Calculated properties

Formula  Symmetry  System  Theory  Remark  Result  lab value
C₈H₁₂S₄  #2  at 3 gigapascals  HSE06+D3  doubtful  directionally averaged hole effective mass (harmonic mean) 2.075 m_e  -
CuAlS₂  #166  -  r²SCAN  -  directionally averaged hole effective mass (harmonic mean) 0.739 m_e  CuAlS2 (I-42d): hole mass = 1.1 m_e (single crystal, heavy holes, topmost valence band V1, from exciton translation mass 1.0-1.3, exciton reflectivity analysis)
Mg₂Zn₂S₃Te  #160  -  GGA-PBEsol  -  directionally averaged hole effective mass (harmonic mean) 0.369 m_e  -
Cd₂PbS₃  #164  constrained to the Mg₂PbS₃ lattice  r²SCAN  -  directionally averaged hole effective mass (harmonic mean) 0.489 m_e  -
wurtzite ZnS  P63mc  +1.2% shear strain between [1-100] and [11-20]  DFT-LDA  -  directionally averaged hole effective mass (harmonic mean) 0.459 m_e; ΔE vs. the undeformed cell 0.296 meV atom⁻¹; shear stress σs 0.437 GPa  unstrained ZnS (P63mc): hole mass = 1.4 m_e (along c, top)
Xe  Im-3m  at 2 GPa  rVV10  doubtful  directionally averaged hole effective mass (harmonic mean) 0.869 m_e  -
BaSr₂CaS₄  #65  under biaxial strain of -1% in the (001) plane  r²SCAN  -  directionally averaged hole effective mass (harmonic mean) 0.576 m_e; ΔE vs. the undeformed cell 1.938 meV atom⁻¹; average in-plane stress (tensile positive) -1.072 GPa  -
CaAl₂S₄  #87  -  GGA-PBEsol  doubtful  directionally averaged hole effective mass (harmonic mean) 1.256 m_e  -